First-principles data

formula	symmetry	system	theory	remark	highest zone-center phonon frequency [cm⁻¹]	experiment
CaZnO2	P3121	-	HISS	without LO-TO splitting	654	-
cubic AuCu4Sn	F-43m	-	HSE06 hybrid DFT	without LO-TO splitting	296	-
PtPdSi4	P4/mmm	at 10 GPa	DFT (PBEsol)	without LO-TO splitting	450	-
orthorhombic ZrPtPdZn	Imm2	-	r2SCAN meta-GGA	without LO-TO splitting	188	-
tetragonal ordered In0.5Al0.5Te	I4/mcm	-	DFT (PBEsol)	without LO-TO splitting	330	-
rhombohedral Rh2Cu3	R-3m	(0001) plane strained biaxially by +0.5%	r2SCAN meta-GGA	without LO-TO splitting	254	-
tetragonal HfPt2	I4/mmm	-	HSE06 hybrid DFT	without LO-TO splitting	157	-
cubic HfCuSn	F-43m	-	HSE06 hybrid DFT	without LO-TO splitting	202	-
tetragonal Cr2Mn3Al	P4/mmm	(001) plane strained biaxially by +1.5%	r2SCAN meta-GGA	without LO-TO splitting	392	-
rhombohedral Cd3Hg2Zn2Se7	R3m	-	DFT (PBEsol)	without LO-TO splitting	221	-
hexagonal SrPt3Si2	P6/mmm	using the SrPt3Ga2 cell parameters	HSEsol+SOC	without LO-TO splitting	317	-
InGaSe2	P3m1	-	r2SCAN+D3(BJ)	without LO-TO splitting	270	-
monoclinic Rb2KTlCl4	P2/m	-	DFT-LDA	without LO-TO splitting	163	-
orthorhombic Cu2GeS3	Imm2	-	r2SCAN meta-GGA	without LO-TO splitting	397	-
cubic H	Pa-3	pressure: 2 GPa	vdW-DF	without LO-TO splitting	4367	H2 (P63/mmc) at ambient pressure: highest zone-centre phonon 4150 cm⁻¹ (coherent Raman spectroscopy of the Q1(0) vibron)
rhombohedral Cs2PbS2O8	R-3m	-	r2SCAN meta-GGA	without LO-TO splitting	1158	-
trigonal ScCu2AlO4	P-3m1	-	DFT (PBEsol)	without LO-TO splitting	759	-
tetragonal YAu2Si2	I4/mmm	shear strain of +2.25% between the [110] and [001] directions	HSE06 hybrid DFT	without LO-TO splitting	497	-
tetragonal Li2HgBr4	I-42m	pressure: 0.5 GPa	DFT (PBEsol)	without LO-TO splitting	334	-
orthorhombic Al4N3Sb	Pmm2	using the Al4N3As cell parameters	PET-MAD-S 1.6 (machine-learned potential)	without LO-TO splitting	726	-
tetragonal Sr2Zn2OSe2F2	I4/mmm	using the Ba2Zn2OSe2F2 cell parameters	r2SCAN meta-GGA	without LO-TO splitting	329	-
orthorhombic Ba2Sb2O7	Imma	-	SevenNet-l3i5 (machine-learned potential)	without LO-TO splitting	696	-
orthorhombic Sr2Pd2Ag	Immm	shear strain of +0.75% between the [010] and [100] directions	MACE-MPA-0 (machine-learned potential)	without LO-TO splitting	146	-
hexagonal YAgAl	P-62m	-	SevenNet-0 (machine-learned potential)	without LO-TO splitting	259	-
cubic Ca6InGaO2	Fm-3m	pressure: 1 GPa	DFT (PBEsol)	without LO-TO splitting	342	-
trigonal ordered AlP0.5As0.5	P3m1	using the Ga2PAs cell parameters	DFT (PBEsol)	without LO-TO splitting	461	-
Cd3Pt4Zn	I4/mmm	-	HSE06 hybrid DFT	without LO-TO splitting	187	-
trigonal Rh2CuAl3	P3m1	-	PET-MAD-S 1.6 (machine-learned potential)	without LO-TO splitting	379	-
tetragonal RuCoNiAl3	P4mm	(110) plane strained biaxially by +1%	HSE06 hybrid DFT	without LO-TO splitting	403	-
rhombohedral In3GaAlSb5	R3m	shear strain of +4.5% between the [0001] and [1-100] directions	DFT (PBEsol)	without LO-TO splitting	308	-
hexagonal NbNiAs	P-62m	-	DFT (PBEsol)	without LO-TO splitting	294	-
zinc-blende CdSe	F-43m	+1% biaxial strain in the (110) plane	r2SCAN meta-GGA	without LO-TO splitting	162	unstrained CdSe (zincblende, F-43m): zone-centre TO phonon 169 cm⁻¹ (300 K)